MgZn₅S₃Se₃ (Pm, monoclinic) by DFT (PBEsol) → ρ_calc 4.441 g/cm^3, mean NN distance 2.368 Å, cell parameter a 6.786 Å, length of lattice vector b 3.915 Å, c-axis lattice parameter 9.631 Å, angle β between the conventional lattice vectors a and c 90.07 deg
HfV₅N₆ (P-6m2, hexagonal) by DFT (PBEsol) → DOS near E_F (about ±0.4 eV) 0.413 states/eV per atom, arithmetic mean of the Voigt and Reuss shear moduli 199.2 GPa, Hill-averaged Young's modulus 497.7 GPa, elastic stiffness constant C11 597.2 GPa, elastic stiffness constant C12 189.1 GPa, elastic stiffness constant C13 174.7 GPa
Pr₂O₃ (P-3m1, trigonal) by MACE-MPA-0 (machine-learned potential) → formation enthalpy -3.46 eV atom⁻¹ [lab value: formation enthalpy -1823.4 kJ/mol (hexagonal, 298 K)]
Hf₂ZrTiO₈ (P-4m2, tetragonal) by DFT (PBE) → cell parameter a 3.562 Å, c-axis lattice parameter 10.47 Å, ρ_calc 7.802 g/cm^3, mean NN distance 2.035 Å
tetragonal CsAuCl3 perovskite (I4/mmm) by DFT (PBEsol) (remark: doubtful) → ⟨ε_∞⟩ 12.76, mean long-wavelength refractive index 3.572
SnGeO4 (Pmn21), +1% biaxial strain in the (010) plane by vdW-DF-cx → cell volume per atom 11.3 Å3/atom
PtNiSi₂ (Pmn2₁, orthorhombic), +1.6% (100) biaxial strain, out-of-plane dimension fixed by DFT (PBE) → DOS near E_F (about ±0.2 eV) 0.317 states/eV per atom, total energy per atom referenced to zero strain 7.982 meV per atom, direction-averaged in-plane stress σ_ip (positive for tension) 5.374 GPa
Hg₂ZnTe₃ (Imm2, orthorhombic), uniaxial ε_[010] = +3%, ε_⊥ = 0 by CHGNet 0.3.0 (machine-learned potential) → total energy per atom referenced to zero strain 2.684 meV per atom, uniaxial stress σ (positive in tension) 0.720 GPa
TiSSe, atomically thin sheet, at the lattice parameters of HfSSe by DFT (LDA) → calculated minimum direct energy gap 0.184 eV
2H delafossite CuGaO₂ by MACE-MPA-0 (machine-learned potential) → cell volume per atom 11.5 Å3/atom [lab value: CuGaO2 (R-3m): volume 11.32 Å³/atom (diffraction)]
ScRh₆C₂Se₂ (Pm, monoclinic) by DFT (PBEsol) → formation enthalpy -0.14 eV atom⁻¹
Fe₂Co₄InAl (R-3m, rhombohedral), (0001) plane strained biaxially by +1.2% by SevenNet-l3i5 (machine-learned potential) → cell volume per atom 12.7 Å3/atom
ordered Hg₀.₂₅Zn₀.₇₅S (Pm, monoclinic) by PET-OMAD-S (machine-learned potential) → cell volume per atom 20.6 Å3/atom
Co₄B₃ (C2/c, monoclinic), (100) plane strained biaxially by -1.5% by DFT (PBE) → cell parameter a 6.375 Å, length of lattice vector b 4.831 Å, c-axis lattice parameter 7.541 Å, ρ_calc 7.812 g/cm^3, mean NN distance 1.952 Å, shortest bond length from B to its first coordination sphere 1.873 Å
W2PtNi (Pmmm) by DFT (PBE) → formation enthalpy -0.06 eV atom⁻¹
Ba₂FeTaO₆ (P4/mmm, tetragonal), -3% (001) biaxial strain, out-of-plane dimension fixed by DFT (PBE) (remark: not the ground state) → net magnetization 0.38 μB/atom
CaBaH4 (P-6m2) by DFT (LDA) (remark: doubtful: the gap is so narrow that the bands may be inverted) → hole conductivity effective mass (directional harmonic mean) 0.253 m₀
half-Heusler YNiBi (F-43m, cubic) by DFT (LDA) → calculated energy band gap 0.25 eV
ordered In₀.₅Sc₀.₅N (P3m1, trigonal), P3m1-ordered, unlike-pair fraction 50% by PET-MAD-S 1.6 (machine-learned potential) → cell volume per atom 15.0 Å3/atom
cubic perovskite BaTiO₃, +1.5% uniaxial strain parallel to [110] by hybrid DFT (HSE06) → calculated minimum direct energy gap 3.117 eV [lab value: unstrained BaTiO3 (Pm-3m): band gap 3.41 eV (thermal gap from high-temperature equilibrium conductivity (above 600 C), conductivity minimum vs PO2)]
Ba₃HfTi₂O₉ (Cmm2, orthorhombic) by DFT (r2SCAN) → formation enthalpy -3.49 eV atom⁻¹
Sc₃InGa₂N₆ (Cm, monoclinic), (001) plane strained biaxially by +1.5% by DFT (PBEsol) → longest Ga–X distance (X = first-shell neighbor) 2.243 Å, strain perpendicular to the (001) plane -1.446 %
RuCo₂ (Fm-3m, cubic) by DFT (PBE) → ρ_calc 8.564 g/cm^3, mean NN distance 2.398 Å, cell parameter a 5.538 Å, average of the 4 shortest interatomic distances from the Co site 2.398 Å
Mg2Hg3Se5 (Imm2) by RPBE → K_0 46 GPa